Calculated properties

We ran PET-MAD-S 1.6 (machine-learned potential) on ordered CdSe0.5Te0.5 (space group R-3m, no. 166) (remark: without LO-TO splitting) and found that its top zone-centre optical mode is 141 cm^-1. We ran PBE+D3(BJ) on WReS2Se2 (space group P3m1, no. 156) and found that its formation enthalpy is -0.50 eV atom⁻¹. When ScGe2SbTe5 (space group P3m1, no. 156) (+1% equibiaxial strain in (0001)) is calculated with rev-vdW-DF2 (remark: doubtful), the electron effective mass m* is 0.27 m_0. When a sheet of GaN is calculated with PBE (remark: without LO-TO splitting), the top zone-centre optical mode is 702 cm^-1. When V2Si3C3Sn2 (space group P3m1) is calculated with LDA, the electronic density of states near the Fermi level (within about 0.2 eV) is 0.792 states/eV per atom, the spin polarization near the Fermi level is 16.61 % and the maximum local spin moment is 1.437 μB. We ran SevenNet-0 (machine-learned potential) on IrPdSi2 (space group Pmn2_1, no. 31) (remark: doubtful: it relaxed to a cell whose proportions differ from the given one's by over 8%) and found that its Voigt–Reuss–Hill shear modulus is 31.05 GPa, its Young's modulus (Voigt–Reuss–Hill average) is 86.87 GPa, its Poisson's ratio νH in the Hill approximation is 0.399, its speed of sound (longitudinal, polycrystalline) is 4.296 km/s, its shear sound speed (polycrystalline) is 1.762 km/s and its θD from elastic constants is 242.2 K. When Sc2LuAlO6 (space group R3, no. 146) is calculated with r2SCAN, the volume per atom is 11.2 A^3/atom. We ran PBE on Nb3V2N5 (space group R-3m) (remark: doubtful: it includes the strain energy of another functional's geometry) and found that its formation enthalpy is -0.96 eV atom⁻¹. When anatase (TiO2) (-1.2% strain applied along the [001] axis) is calculated with PBEsol, the lowest optical-branch frequency at the BZ center (negative for an imaginary mode) is 130.8 cm^-1. When Sc2InAlO6 (space group R3, no. 146) (R3-ordered, unlike-pair fraction 77%) is calculated with PBE, the formation enthalpy is -2.86 eV atom⁻¹. We ran MACE-MPA-0 (machine-learned potential) on W2MoSi6 (space group C2/m) and found that its compression modulus is 289 GPa. When ordered MgS0.5Se0.5 (space group P-4m2, no. 115) is calculated with HSE06, the theoretical VBM–CBM gap is 3.85 eV. We ran PET-OMat-S (machine-learned potential) on FeCoPtNi (space group Pmmm) (-1.6% uniaxial strain along [001]) and found that its strain energy is 1.872 meV atom⁻¹ and its uniaxial tensile stress (negative in compression) is -2.996 GPa. When MgScSe2I (space group I-4m2, no. 119) is calculated with PET-OMAD-S (machine-learned potential) (remark: without LO-TO splitting), the top zone-centre optical mode is 302 cm^-1. When Zr4Al3C6 (space group P6_3/mmc, no. 194) (+3% strain applied along the [0001] axis) is calculated with PBEsol, the electronic density of states near the Fermi level (within about 0.4 eV) is 0.103 states/eV per atom, the strain energy is 10.99 meV atom⁻¹ and the uniaxial tensile stress (negative in compression) is 9.728 GPa. When BaMnSb2 (space group I4/mmm, no. 139) (+0.5% equibiaxial strain in (001)) is calculated with PBE, the volume per atom is 30.7 A^3/atom. In the lab, unstrained BaMnSb2 (I4/mmm) shows a volume of 31.22 Å³/atom (diffraction).